Computed values

InGa2BAs4 (R3m, No. 160); optB86b-vdW (remark: doubtful: it includes the strain energy of another functional's geometry); formation energy: 0.0 eV/atom
CsBrI2 (R-3m); hybrid DFT (HSE06); calculated band gap: 2.5 eV
ordered Hf0.5Zr0.5O2 (I-4m2, No. 119), at 5 GPa; DFT (r2SCAN); calculated band gap: 4.7 eV
V3P (Pm-3n, No. 223); DFT-PBEsol (remark: without LO-TO splitting); highest Γ-point phonon frequency: 353 cm⁻¹
MgCdZn4O6 (Pmm2); DFT-PBEsol; electron band mass: 0.15 mₑ
CaCdO2 (R-3m); DFT (r2SCAN); formation energy: -2.3 eV/atom
stannic selenide (Pa-3, No. 205); HISS (remark: doubtful); calculated minimum direct band gap: 0.806 eV [measured: SnSe2 (P-3m1): smallest direct gap = 1.62 eV (optical measurement)]
In2AlGaPAs3 (Cm); DFT (r2SCAN); atomic volume: 25 Å³ per atom
Ti4SiC2As (P-6m2, No. 187); hybrid DFT (HSE06); formation energy: -1.0 eV/atom
CuAu-ordered Ga2AsSb (P-4m2); PET-OMAD-S (machine-learned potential); isotropic shear modulus μ (Hill approximation): 32.72 GPa; Young's modulus (Voigt–Reuss–Hill average): 81.60 GPa; elastic stiffness coefficient c11: 101.8 GPa; elastic stiffness coefficient c12: 19.75 GPa; elastic stiffness coefficient c13: 39.42 GPa; elastic stiffness coefficient c33: 82.86 GPa
In2GeTe (I-42d, No. 122); r2SCAN+rVV10; calculated band gap: 0.2 eV
R-31 (P2_1, No. 4), at 4 GPa; HSE06+D3 (remark: without LO-TO splitting); highest Γ-point phonon frequency: 3259 cm⁻¹
NaIrTe2 (P-3m1, No. 164); DFT-PBEsol (remark: without LO-TO splitting); highest Γ-point phonon frequency: 186 cm⁻¹
In2Ga3P2Bi3 (R3m, No. 160); PET-OMAD-S (machine-learned potential); isotropic shear modulus μ (Hill approximation): 18.61 GPa; Young's modulus (Voigt–Reuss–Hill average): 49.22 GPa; elastic stiffness coefficient c11: 70.25 GPa; elastic stiffness coefficient c12: 33.48 GPa; elastic stiffness coefficient c13: 29.68 GPa; elastic stiffness coefficient c33: 90.50 GPa
Cu3Se2 (R32, No. 155); vdW-DF3-opt2; calculated band gap: 0.0 eV
SrSnS3 (R-3c); DFT (r2SCAN); electron band mass: 0.72 mₑ
MnFe2Al3 (Cmmm); MACE-MPA-0 (machine-learned potential); ω_max(Γ) of the simulation cell: 350.9 cm⁻¹
TiPtGe (P-6m2); SCAN+rVV10; electronic density of states near the Fermi level (within about 0.4 eV): 0.474 states/eV per atom
1T-hafnium(IV) selenide, at 2 GPa; r2SCAN+D3(BJ); lowest zone-center optical phonon frequency (negative if imaginary): 110.9 cm⁻¹
HfPd2Zn (P6_3/mmc, No. 194); DFT (LDA); calculated band gap: 0.0 eV
Al3BP3As (Pmm2, No. 25), biaxially strained by -1.5% in the (001) plane; DFT (r2SCAN); longest As bond length in the first coordination shell: 2.386 Å; lattice strain Δd/d0 of the (001) planes: 1.165 %
ordered Mg0.8Zn0.2O (R-3m, No. 166); DFT (r2SCAN); atomic volume: 9 Å³ per atom
IrPtNi2Ge2 (P4mm, No. 99); MS-B86bl (remark: doubtful: it includes the strain energy of another functional's geometry); formation energy: -0.3 eV/atom
Mn3ZnS2Te2 (Pm, No. 6), [001], [010] shear strain component = +2.4%; DFT (r2SCAN); maximum local spin moment: 4.387 μB; strain energy Es: 0.557 meV atom⁻¹; shear stress: 0.294 GPa